First-principles data

When unstrained Ni3Sn (Fm-3m) is measured, the volume is 13.37 Å³/atom (diffraction). According to SOGGA, Ni₃Sn (I4/mmm) ((110) biaxial strain, ε = -3%) has a volume of 12.0 A^3/atom.
According to DFT-PBEsol, Rb₂YScSe₄ (P2/m) has a volume of 28.1 A^3/atom.
At the optPBE-vdW level, Hf2N (P-3m1) shows a volume of 15.7 A^3/atom.
At the DFT-PBEsol level, MgCdAg₂Sc₂Te₆ (P1) shows a volume of 33.1 A^3/atom.